{"formula": "cubic PtIn6Ge2O9", "sg": "Fm-3m", "xc": "GGA-PBE", "ΔHf [eV per atom]": -1.4}
{"formula": "orthorhombic W2CoB2", "sg": "Immm", "xc": "r²SCAN+rVV10", "total magnetic moment per atom [μB per atom]": 0.0}
{"formula": "ZnWO4", "sg": "P2/c", "xc": "r²SCAN", "high-frequency dielectric constant ε∞ (r2SCAN)": 4.91}
{"formula": "cubic Cs2TlFeF6", "sg": "Fm-3m", "xc": "r²SCAN", "site magnetic moment (max.) [μ_B]": 4.01, "magnetization [T]": 0.00, "energetic preference for ferromagnetism over the lowest-lying alternative ordering [meV per magnetic atom]": -5}
{"formula": "orthorhombic MgCoBO4", "sg": "Imma", "xc": "r²SCAN+U", "calculated density [g/cm^3]": 4.79}
{"formula": "BaPtGa", "sg": "P213", "xc": "r²SCAN", "ΔHf [eV per atom]": -0.9}
{"formula": "UO2(OH)2", "sg": "Cmce", "experiment": "UO2(OH)2 (Pbca): volume = 12.59 Å³/atom (diffraction)", "xc": "r²SCAN+rVV10", "cell volume per atom [A^3/atom]": 10}
{"formula": "RbCu3O2", "sg": "P-3m1", "xc": "GGA-PBE", "calculated density [g/cm^3]": 4.07, "formation energy ΔEcp relative to the most competing phases [meV atom⁻¹]": -15, "atomization energy per atom [eV per atom]": 3.64}
{"formula": "monoclinic HfZrNiP", "sg": "P21/m", "xc": "r²SCAN", "calculated density [g/cm^3]": 9.10, "formation energy ΔEcp relative to the most competing phases [meV atom⁻¹]": -14, "atomization energy per atom [eV per atom]": 6.10, "density of states at the Fermi energy [per eV per atom]": 0.47}
{"formula": "CsFe2O4", "sg": "I-4", "xc": "r²SCAN", "calculated density [g/cm^3]": 3.84, "formation energy ΔEcp relative to the most competing phases [meV atom⁻¹]": 70, "atomization energy per atom [eV per atom]": 4.64}
{"formula": "rhombohedral BaZn3V2O8(OH)2", "sg": "R-3m", "xc": "HSE06", "computed direct band gap [eV]": 4.84}
{"formula": "hexagonal Zr5Pb3Bi", "sg": "P63/mcm", "case": "spin-restricted", "xc": "r²SCAN", "calculated density [g/cm^3]": 10.09, "atomization energy per atom [eV per atom]": 4.75, "density of states at the Fermi energy [per eV per atom]": 0.43}
{"formula": "orthorhombic Mo3CP", "sg": "Cmcm", "xc": "r²SCAN", "calculated density [g/cm^3]": 8.60, "formation energy ΔEcp relative to the most competing phases [meV atom⁻¹]": 110, "atomization energy per atom [eV per atom]": 5.83, "density of states at the Fermi energy [per eV per atom]": 0.65}
{"formula": "rhombohedral SrTaF7", "sg": "R3m", "xc": "PBE0", "computed direct band gap [eV]": 8.83, "calculated density [g/cm^3]": 4.19, "formation energy ΔEcp relative to the most competing phases [meV atom⁻¹]": 24}
{"formula": "cubic Cs2PbAuF6", "sg": "Fm-3m", "xc": "r²SCAN", "ΔHf [eV per atom]": -2.2}
{"formula": "PbCl2-type BaBrCl", "xc": "r²SCAN+rVV10", "total magnetic moment per atom [μB per atom]": 0.0}